Computed values

LDA gives C16H11BrO in P1 (remark: doubtful) a m_e* of 6.63 m_e.
r2SCAN gives MgPb2SnS4 in C2/m an enthalpy of formation of -0.83 eV atom⁻¹.
HSE12s predicts that La5Cd2Sn intermetallic in I4/mcm ((001) in-plane biaxial strain of -1.2%) has a density of electronic states g(E) within roughly 0.4 eV on either side of the Fermi level of 1.082 states/eV per atom, a ΔE vs. the undeformed cell of 1.772 meV per atom and a ⟨σ_∥⟩ (tension positive) of -0.687 GPa.
PBEsol predicts that Ag2BeGeS4 in I-4 has a m_e* of 0.20 m_e.
rMS-RPBEl predicts that InMgSb in R3m (-3.6% biaxial strain in the (0001) plane, other dimensions held) has a density of electronic states g(E) within roughly 0.2 eV on either side of the Fermi level of 0.315 states/eV per atom.
DSH gives BeMnS2 in I-42d a calculated VBM–CBM gap of 4.31 eV.
MACE-MPA-0 (machine-learned potential) predicts that the lithium sodium tantalum oxide Li2NaTa3O9 in P-3m1 (remark: without LO-TO splitting) has a highest-frequency Γ mode without LO–TO splitting of 979 1/cm.
optB88-vdW gives the calcium gold zinc antimonide Ca3Au2Zn2Sb4 in P-3m1 (+2.4% (0001) biaxial strain, out-of-plane dimension fixed) a density of electronic states g(E) within roughly 0.4 eV on either side of the Fermi level of 0.093 states/eV per atom.
PBEsol predicts that MnScAsO in P4/nmm (AFM ↑↓↑↓) (remark: doubtful) has an energy relative to the ferromagnetically initialized state of 75.06 meV per Mn atom.
r2SCAN gives AgCu3Al6 in P3m1 a bulk modulus B of 111 GPa.
HSE06 gives Hg2Zn2SeTe3 in P-4m2 an enthalpy of formation of -0.47 eV atom⁻¹.
SCAN predicts that HfK2Br5I in I4mm (remark: doubtful: it includes the strain energy of another functional's geometry) has an enthalpy of formation of -1.85 eV atom⁻¹.
PET-OMat-S (machine-learned potential) gives the barium nickel palladium antimonide Ba2Ni2Pd2Sb3 in I-4m2 (fixed Ba2Pt2Pd2Sb3 cell) an elastic constant C44 of 24.34 GPa, a ν (Hill average) of 0.305, a v_L (polycrystal) of 3.383 km/s, a S-wave velocity of the polycrystalline material of 1.792 km/s and a θ_D^el of 200.9 K.
HSE06+D3(BJ) gives CdGeTeO6 in P-31m ((0001) in-plane biaxial strain of -1.5%) a calculated VBM–CBM gap of 0.00 eV.
HSE06+D3 gives C4H12Si in Pnma (at 4 GPa) a unit cell dimension a of 11.92 Å, a cell parameter along the b axis of 7.202 Å, a c-axis length of 5.753 Å, a mass per unit volume of 1.186 g/cm3, an average nearest-neighbor distance ⟨d_NN⟩ of 1.132 Å and a shortest C nearest-neighbour distance of 1.085 Å. Measurements on C4H12Si (Pnma) find a = 13.131, b = 8.198, c = 6.329 Å (single crystal, 100 K, single-crystal X-ray diffraction, on the paper's own axes).
MS2 predicts that L10 MnPt has a mean atomic volume of 14.2 Å³ per atom. In experiments on it, the volume is 14.66 Å³/atom (diffraction).
r2SCAN predicts that CoNiCuAl2 in P3m1 (at 3 GPa) has a mean atomic volume of 12.7 Å³ per atom.
PBEsol predicts that vanadium monoselenide in P63/mmc (+2.4% [1-100] uniaxial strain, lateral dimensions fixed) (remark: not the ground state) has a density of electronic states g(E) within roughly 0.2 eV on either side of the Fermi level of 0.904 states/eV per atom, a Fermi-surface average of v_F of 2.207 10⁵ m/s, an electron spin polarization in an energy window around E_F of 51.11 %, a maximum spin magnetic moment on a single atom of 1.810 Bohr magnetons, a ΔE vs. the undeformed cell of 2.973 meV per atom and a uniaxial normal stress (compression negative) of 2.765 GPa.
MACE-MPA-0 (machine-learned potential) predicts that NbCo3Al2 intermetallic in P4/mmm (remark: without LO-TO splitting) has a highest-frequency Γ mode without LO–TO splitting of 346 1/cm.
MACE-MPA-0 (machine-learned potential) predicts that Sr2Ge3Se8 in C2/m (remark: doubtful: it relaxed to a cell whose proportions differ from the given one's by over 8%) has a mean atomic volume of 27.4 Å³ per atom.
LDA predicts that Si5Ge3C2 in Cm (at 12 GPa) has a density of electronic states g(E) within roughly 0.2 eV on either side of the Fermi level of 0.082 states/eV per atom.
HSE06+D3(BJ) predicts that the zirconium niobium tin telluride ZrNbSn2Te8 in Pm has a calculated VBM–CBM gap of 0.00 eV.
r2SCAN predicts that Fe6Cu3PdNi2 intermetallic in P4/mmm (-2.25% (001) biaxial strain, out-of-plane dimension fixed) has a magnetization M of 1.56 μB/atom.
PBEsol predicts that the cesium titanium selenide CsTiSe2 in C2/c (-3% (100) biaxial strain, out-of-plane dimension fixed) has a maximum spin magnetic moment on a single atom of 0.812 Bohr magnetons, a ΔE vs. the undeformed cell of 10.42 meV per atom and a ⟨σ_∥⟩ (tension positive) of -1.631 GPa.